- Mg₄TeS₃ [Cm]: SCAN+rVV10 atomic volume 24.8 A^3/atom
- Al₃As₂Sb [Pmn2₁]: DFT-PBEsol direction-averaged hole mass m_h (harmonic mean) 0.304 m0, G_H 35.42 GPa, modulus of elasticity (Hill average) 89.86 GPa, ν (Hill average) 0.269, Vickers hardness (empirical model) 5.348 GPa
- MgLiTeI [R3m]: DFT-PBEsol electron effective mass 0.21 m0
- indium vanadate (InVO₄) [Cmcm], uniaxially strained by -0.8% along [100]: DFT-HSE06 computed minimum direct energy gap 4.731 eV
- MgK2ZnH4F2 [I4/mmm]: DFT-PBEsol electron effective mass 0.39 m0
- Co₂WB₄ [Immm]: DFT-HSE06 E_form -0.19 eV atom⁻¹
- Ga₂BaTe₄ [P4/nbm]: r²SCAN+rVV10 computed bandgap 0.85 eV
- Bi₂CaBaLi₂ [P3̄m1]: DFT-r2SCAN computed bandgap 0.46 eV
- Mg₂Ti₃ [R3̄m], ε_biax = -2.4% in the (0001) plane: r²SCAN-L net magnetic moment μ 0.39 μB/atom
- cubic indium phosphide [F4̄3m]: DFT-PBEsol average lattice thermal conductivity at 300 K 66.43 W/m-K, isotropic average of the lattice thermal conductivity tensor at 300 K in the absence of isotopic disorder 67.15 W/m-K [measured: thermal conductivity 68 W/(m K) (300 K, handbook value)]
- Ga₃Co₂Mn [P4/mmm], (110) biaxial strain, ε_∥ = -3.6%, ε_⊥ = 0: DFT (LDA) net magnetic moment μ 0.38 μB/atom
- GaNiPtZr [P6̄m2]: DFT-HSE06 E_form -0.91 eV atom⁻¹
- CdLiCsSe₂ [I4̄m2]: DFT-r2SCAN density ρ 4.726 g cm⁻³, ⟨d_NN⟩ 2.900 angstrom, unit-cell parameter a 4.407 angstrom, c 14.84 angstrom, average Se-site bond length (4 nearest neighbors) 2.672 angstrom
- Mg₃Pd₂ [P3̄m1]: DFT-r2SCAN E_form -0.53 eV atom⁻¹
- TiLi₂Na₂O₄ [C2/m]: PET-OMat-S (machine-learned potential) G_H 55.34 GPa, modulus of elasticity (Hill average) 133.1 GPa, ν (Hill average) 0.203, longitudinal wave speed c_L in a polycrystal 7.256 km s⁻¹, isotropic aggregate V_S 4.430 km s⁻¹, Θ_D (elastic) 650.3 K
- Sn₂Ge₂SSe₃ [Pm], (001) biaxial strain, ε_∥ = +3%, ε_⊥ = 0: r²SCAN+rVV10 (remark: without LO-TO splitting) ω_max(Γ) 262 cm⁻¹
- MgAgScTe3 [Cm]: DFT-PBEsol bulk modulus 41 GPa
- SnCuRhZr [F4̄3m]: DFT-HSE06 (remark: doubtful) computed bandgap 0.24 eV
- Sc2AgGa3 [Pmm2], at 4 GPa: DFT-PBEsol density of electronic states g(E) within roughly 0.2 eV on either side of the Fermi level 0.554 states/eV per atom
- AlZnAsTe [R3m]: DFT-PBEsol frequency of the lowest Γ-point optical mode (negative values denote imaginary frequencies) 52.60 cm⁻¹
- Al₃InP₂Sb₂ [Cmm2]: DFT-HSE06 computed bandgap 1.12 eV
- Li4ZrS4 [I-42m]: DFT-PBEsol E_form -1.34 eV atom⁻¹
- RbCs₂AsF₆ [Fm3̄m]: DFT-PBEsol atomic volume 20.7 A^3/atom
- IrRuMoO₆ [P3m1], ε_biax = +0.5% in the (0001) plane: revTPSS net magnetic moment μ 0.21 μB/atom